Co2Pd (space group P-3m1), (11-20) surface, 3.9 Å film | LDA | near-Fermi-level density of states (DOS, window half-width ≈ 0.2 eV): 1.298 states/eV per atom | spin polarization P close to the Fermi level: -71.72 % | largest single-site spin moment (m_max): 1.963 μ_B
titanium nickel silicide (TiNiSi2) (space group Pmn21), (100)-oriented surface, 5.7 Å thick film | PBE | specific surface energy: 1.41 J/m^2
Co3Tc intermetallic (space group Pm-3m) | MACE-MPA-0 (machine-learned potential) | V/N: 11.6 Å3/atom
SnO2 (space group I-42d) | PBE | calculated minimum direct band gap: 2.293 eV; vs experimental value: SnO2 (rutile, P42/mnm): band gap 3.7 eV
monoclinic zirconia (space group P21/c), (001)-oriented surface, 5.2 Å thick film | HSE06@PBE | IP: 8.33 eV
Li2CaSiO4 (lithium calcium silicate) (space group I-42m), (100)-oriented surface, 12.6 Å thick film | HSE06@PBE (remark: doubtful: the cell may not be fully relaxed) | calculated minimum direct band gap: 5.554 eV
orthorhombic germanium selenide, two-dimensional structure, 4-layer stack | rev-vdW-DF2 | calculated energy band gap: 0.84 eV; vs experimental value: GeSe (Pnma): band gap 1.26 eV (nanostructure, 4 layers, diffuse reflectance)
GeSi5C5Sn (space group P3m1) | r²SCAN+rVV10 | near-Fermi-level density of states (DOS, window half-width ≈ 0.4 eV): 0.107 states/eV per atom
GeO8Si2Sn (space group C2/m), neutral v_{Si}, supercell of 36 atoms | PBEsol | avg. 1NN radial relaxation around the defect (+ outward, − inward): 0.191 Å | maximum atomic displacement in the host lattice: 0.364 Å
Ge4STe3 (space group R3m) | PBEsol | enthalpy of formation: -0.13 eV per atom
CsCl-type cesium hydride, (110)-oriented surface, 16.3 Å thick film | HSE06 | calculated minimum direct band gap: 3.483 eV; vs experimental value: CsH (Fm-3m): band gap 4.4 eV (at zero pressure)
tungsten titanium selenide (WTiSe4) (space group P-6m2), neutral v_{Se} (next to 3 W), pure-element reservoirs, 24-atom supercell | PBE (remark: doubtful: it includes the strain energy of another functional's geometry) | defect formation enthalpy ΔH_f: 3.25 eV
Sr2Ca2InBi intermetallic (space group Pmm2) | PET-OMat-S (machine-learned potential) | V/N: 37.8 Å3/atom
zinc-blende cadmium telluride, (110)-oriented surface, 7.0 Å thick film | PBEsol | nearest-neighbor distance averaged over all atoms: 2.761 Å | slab thickness d between the centres of the outermost atoms: 4.958 Å | minimum distance between any two atoms: 2.748 Å
lithium cadmium tin sulfide (Li2CdSnS4) (space group Pmn21), Cl_{S} (site 2 of 3), 1-in-16 replacement | PBEsol+D3 (remark: doubtful: it includes the strain energy of another functional's geometry) | ΔE_sub: -0.02 eV
Ge3N8Zr3 (space group C2), neutral Cu_{i}, pure-element reservoirs, 28-atom supercell | PBEsol (remark: doubtful: it includes the strain energy of another functional's geometry) | defect formation enthalpy ΔH_f: 2.01 eV